Ta$_{2}$Mn$_{2}$O$_{7}$ in #227, +0.8% biaxial strain in the (001) plane | GGA-PBE (remark: not the ground state) | volume 12.7 Å³/atom
scandium orthotantalate in #36, at 10 GPa | MACE-MPA-0 (machine-learned potential) | volume 12.1 Å³/atom
ordered Ge$_{1.5}$Si$_{1.5}$N$_{4}$ in #174, +2% biaxial strain in the (0001) plane | SevenNet-l3i5 (machine-learned potential) | volume 12.0 Å³/atom
PbHg in #166 | GGA-PBE | computed band gap 0.00 eV
AgCu5Sn2 in Pm, +3% biaxial strain in the (100) plane | MACE-MPA-0 (machine-learned potential) | energy relative to the unstrained cell 10.40 meV/atom | mean in-plane stress, positive in tension 3.522 GPa
TiGdO$_{2}$S in #123 | r2SCAN+rVV10 | magnetic moment 1.38 μB/atom
HfSeTe, two-dimensional (2D) nanosheet | GGA-PBEsol (remark: doubtful) | work function 4.83 eV
Pb3Se2Te in P-3m1, +1.5% biaxial strain in the (0001) plane, other dimensions held | GGA-PBEsol (remark: without LO-TO splitting) | highest zone-center phonon 136 cm-1
TiMo2Si6 in C222, +4.5% shear strain between [010] and [001] | GGA-PBE | density of states within about 0.2 eV of the Fermi level 0.392 states/eV per atom
Co$_{5}$Pd$_{3}$Si$_{8}$ in #8 | MACE-MPA-0 (machine-learned potential) | formation energy -0.53 eV/atom
Cr3FeO6 in R3, -3% biaxial strain in the (0001) plane, other dimensions held | rigid-ion Morse (force field) | energy relative to the unstrained cell 32.41 meV/atom | mean in-plane stress, positive in tension -18.98 GPa
lithium indium disulfide in #156 | GGA-PBE (remark: without LO-TO splitting) | highest zone-center phonon 392 cm-1 [experimental value: LiInS2 (Pna21): highest zone-centre phonon 400.4 cm⁻¹ (single crystal, polarized infrared reflectivity fit)]
Sb2O3 in P-3m1 | PBE+D3(BJ)-ATM | lowest optical phonon at the zone centre (negative if imaginary) -150.2 cm⁻¹
ordered Zr$_{0.25}$Ti$_{0.75}$Si in #11, +1.5% uniaxial strain along [010] | r²SCAN | lattice constant a 6.607 Å | lattice constant b 3.731 Å | lattice constant c 10.15 Å | density 4.607 g/cm³ | mean distance to the nearest neighbour 2.515 Å | shortest distance from Zr to its first shell of neighbours 2.645 Å
Zn$_{5}$C$_{2}$Te in #189, -1% biaxial strain in the (0001) plane | GGA-PBE | energy relative to the unstrained cell 1.642 meV/atom | mean in-plane stress, positive in tension -1.550 GPa
Al$_{2}$In$_{4}$P$_{3}$As$_{3}$ in #156 | SevenNet-l3i5 (machine-learned potential) (remark: without LO-TO splitting) | highest zone-center phonon 392 cm-1